Computed values

We ran PET-MAD-S 1.6+D3(BJ) (machine-learned potential) on rhombohedral antimony tritelluride (space group R-3m, rhombohedral) (-1.5% equibiaxial strain in (0001)) (remark: without LO-TO splitting) and found that its ω_max(Γ) is 185 cm^-1. In experiments on unstrained Sb2Te3 (rhombohedral, R-3m), the highest zone-centre phonon is 165 cm⁻¹ (Raman spectroscopy).